First-principles data

[PBEsol] CuSc6TeSe (P-62m, no. 189): atomic volume = 20 Å^3/atom
[N12] ScInN2 (P-3m1, no. 164), 25% unlike-species pairs, P-3m1 ordering: atomic volume = 14 Å^3/atom
[HSEsol] CsCdIrCl6 (P312): atomic volume = 31 Å^3/atom
[PBEsol] NbTaCN (P-1, no. 2): atomic volume = 11 Å^3/atom
[r2SCAN] LiBaSeF (P4/nmm, no. 129): atomic volume = 21 Å^3/atom
[PBEsol] perovskite AlTi3N, under biaxial strain of +1.5% in the (111) plane: atomic volume = 14 Å^3/atom
[HSE06] TaHfScO6 (P-31c, no. 163), under biaxial strain of -0.75% in the (0001) plane: atomic volume = 12 Å^3/atom
[r2SCAN+D3(BJ)] Sn3HfTeS7 (Pm, no. 6): atomic volume = 24 Å^3/atom
[MEAM (force field)] B19 VPt (Pmma): atomic volume = 14 Å^3/atom [measured: VPt (P4/mmm): volume 14.08 Å³/atom (diffraction)]
[PET-OMat-S (machine-learned potential)] PdNbTa (P4/nmm, no. 129), under biaxial strain of -4.5% in the (001) plane: atomic volume = 17 Å^3/atom
[r2SCAN+rVV10] FeCoPCl (Pmm2): atomic volume = 16 Å^3/atom
[r2SCAN] TaHf2Si2 (P4/mbm, no. 127): atomic volume = 17 Å^3/atom